crystal & space group & case & method & remark & result & experiment \\
\hline
tetragonal K$_5$NI$_2$ & No. 123 & - & PBEsol & doubtful & density of states within about 0.2 eV of the Fermi energy 0.144 states/eV per atom & - \\
trigonal ordered Mg$_{0.25}$Zn$_{0.75}$O & No. 156 & +2% biaxial strain in the (0001) plane, other dimensions held & PBEsol & - & mean NN distance 2.001 Å; min. Mg–1NN distance 1.993 Å; maximum first-shell bond length around magnesium 2.011 Å & - \\
Hf3NbO8 & P-4m2 & +1% biaxial strain in the (001) plane & PBE & - & a-axis length 3.632 Å; lattice parameter c 10.39 Å; theoretical density 9.170 g/cm^3; mean NN distance 2.072 Å; min. Hf–1NN distance 2.078 Å; maximum first-shell bond length around hafnium 2.078 Å & - \\
tetragonal FeCo$_2$Pd & No. 99 & - & PW91 & - & density of states within about 0.2 eV of the Fermi energy 0.855 states/eV per atom; mean Fermi velocity ⟨v$_F$⟩ 3.346 10⁵ m/s; spin polarisation in the vicinity of the Fermi level -63.90 %; maximum local spin moment 2.848 Bohr magnetons & - \\
monoclinic ordered Sn$_{0.5}$Si$_{0.5}$Se$_2$ & No. 5 & - & MACE-MPA-0 (machine-learned potential) & - & formation enthalpy -0.29 eV/atom & - \\
cubic thallium(I) fluoride (TlF) & No. 225 & - & PBEsol & - & computed E$_g$ 1.82 eV & - \\
BaGeO$_2$ & - & atomically thin sheet & PBE & - & hole effective mass m$_h$* harmonically averaged over directions 1.940 m₀ & - \\
orthorhombic ordered Ge$_{0.25}$Si$_{0.75}$O$_2$ & No. 65 & -1.6% biaxial strain in the (001) plane & PBEsol & - & electron band mass 0.44 m₀ & - \\
As4S4TeSe & Imm2 & +3% uniaxial strain along [100] & HSE06@PBE & - & computed direct band gap 2.288 eV & - \\
orthorhombic FeCoPdNi & No. 47 & +3.6% shear strain between [001] and [100] & r2SCAN & - & magnetic moment per atom 1.45 μB per atom & unstrained FeCoPdNi (alloy, Fm-3m): saturation moment per atom = 1.453 μB (50 K, isothermal magnetization) \\
Hf3ZrSe8 & P-42m & - & AM05 & - & electron band mass 0.37 m₀ & - \\
trigonal InGa$_5$As$_3$Sb$_3$ & No. 156 & - & LDA & - & cell volume per atom 25.8 Å^3/atom & - \\
defect chalcopyrite mercury thiogallate & No. 82 & +1.5% biaxial strain in the (001) plane & HSE06@PBE & - & computed E$_g$ 2.64 eV & unstrained HgGa2S4 (I-4): band gap = 2.84 eV \\
rhombohedral PbAl$_2$ZrO$_6$ & No. 155 & - & PBEsol & - & hole effective mass m$_h$* harmonically averaged over directions 1.229 m₀ & - \\
tetragonal ordered Hf$_{0.25}$Zr$_{0.5}$Ti$_{0.25}$O$_2$ & No. 121 & +3% uniaxial strain along [100] & GW (G0W0@PBE) & - & computed direct band gap 5.311 eV & - \\
trigonal NbTa$_2$O$_6$ & No. 164 & +1.2% biaxial strain in the (0001) plane & PBE & - & density of states within about 0.2 eV of the Fermi energy 0.501 states/eV per atom; strain energy E$_s$ 2.969 meV per atom; average in-plane normal stress (+ tensile, − compressive) 3.852 GPa & - \\
CdSn2O3 & C2/m & -2.4% uniaxial strain along [010] & PBE & - & electron band mass 0.39 m₀ & - \\
trigonal Zn3SSeTe & P3m1 & -1% biaxial strain in the (0001) plane & PBEsol & - & a-axis length 3.987 Å; lattice parameter c 9.934 Å; theoretical density 5.278 g/cm^3; mean NN distance 2.404 Å; min. Te–1NN distance 2.541 Å; maximum first-shell bond length around tellurium 2.620 Å & - \\
cubic cesium lead triiodide (CsPbI$_3$) & No. 221 & on the lattice of CsPbBr3 & LDA (VWN) & - & electron band mass 0.07 m₀ & - \\
orthorhombic RuNiGeSi & No. 31 & - & LDA & doubtful: it includes the strain energy of another functional's geometry & formation enthalpy -0.49 eV/atom & - \\
wurtzite InN & P63mc & +1% biaxial strain in the (0001) plane & HSEsol & doubtful: the step to a band edge, which was taken from another method's bands, may not hold here & computed direct band gap 0.624 eV & unstrained InN (P63mc): band gap = 0.7 eV (300 K, direct) \\
CaZn2P2 & P-3m1 & -1.5% biaxial strain in the (11-20) plane & PBEsol & - & softest optical mode frequency at q = 0 (negative if unstable) 90.49 cm⁻¹ & - \\
monoclinic ordered MoSe$_{1.75}$Te$_{0.25}$ & No. 6 & - & GFN1-xTB (tight binding) & doubtful: it relaxed to a cell whose proportions differ from the given one's by over 8% & electron band mass 1.01 m₀ & - \\
GeBi2SeTe3 & - & sheet & rSCAN & doubtful & valence band maximum below the vacuum level 5.41 eV & - \\